At the HSEsol level, the neutral oxygen vacancy (V_O) in rutile-type SiO2 (24-atom cell) shows a theoretical widest DOS gap near the Fermi level E_F of 4.655 eV and a theoretical energy separation between the highest filled and lowest empty states of 4.655 eV. In the lab, undoped SiO2 (P42/mnm) shows an optical gap of 8.75 eV (single crystal, 290 K, optical absorption threshold).